Calculated properties

We ran HSEsol on orthorhombic perovskite barium titanate (+1.2% (001) biaxial strain) and found that its calculated bandgap energy is 3.53 eV. Measurements on unstrained BaTiO3 (tetragonal perovskite) find a band gap of 3.2 eV (approximate value).

We ran PBEsol on CrAl3O6 (R3) and found that its net spin moment is 0.30 Bohr magnetons per atom.

When Zn5S4Te (No. 160) is calculated with PET-MAD-S 1.6 (machine-learned potential), the B0 is 67 GPa.

When Zr2TiN3 (No. 11) is calculated with PW91 (remark: doubtful: it includes the strain energy of another functional's geometry), the formation energy from the elements is -1.74 eV atom⁻¹.

When TaVSi4 (No. 21) is calculated with LDA, the V/N is 13.2 Å^3/atom.

We ran r²SCAN on Mg4ZnCdO6 (Pm) (-1% biaxial strain in the (001) plane) and found that its a-axis length is 5.235 Å, its b-axis length is 3.011 Å, its length of lattice vector c is 7.528 Å, its mass density is 5.191 g/cm³, its mean nearest-neighbour distance is 2.102 Å and its shortest Mg nearest-neighbour distance is 2.058 Å.

We ran PBEsol on zirconia (No. 29) (+1% (001) biaxial strain) and found that its a-axis length is 5.309 Å, its b-axis length is 5.101 Å, its length of lattice vector c is 5.038 Å, its mass density is 5.999 g/cm³, its mean nearest-neighbour distance is 2.072 Å and its shortest O nearest-neighbour distance is 2.043 Å. In experiments on ZrO2 (Pca21), a = 5.26, b = 5.068, c = 5.077 Å (diffraction, on the paper's own axes). In experiments on unstrained ZrO2 (baddeleyite, P21/c), the density is 5.89 g/cm³ (specific gravity).

We ran MACE-MPA-0 (machine-learned potential) on Na3AgO (Pm-3m) (-1.6% biaxial strain in the (001) plane) (remark: without LO-TO splitting) and found that its top zone-centre optical mode is 312 cm-1.

When VFe5Sn2Ge2 (Cm) is calculated with r²SCAN (remark: doubtful), the net spin moment is 1.00 Bohr magnetons per atom.

We ran PBE+D3(BJ) on MoSeTe (No. 187) (biaxially strained by +2% in the (0001) plane, cell otherwise fixed) and found that its mean nearest-neighbour distance is 2.639 Å, its shortest Te nearest-neighbour distance is 2.710 Å and its maximum first-shell Te–neighbour separation r_max is 2.710 Å.

We ran LDA on Pt2CuAl (No. 123) and found that its electronic density of states near the Fermi level (within about 0.2 eV) is 0.195 states/eV per atom and its mean Fermi velocity ⟨vF⟩ is 5.916 10⁵ m/s.

When In3GaTeSe3 (No. 156) (-1.2% (0001) biaxial strain) is calculated with HSE06@PBE, the calculated bandgap energy is 1.09 eV.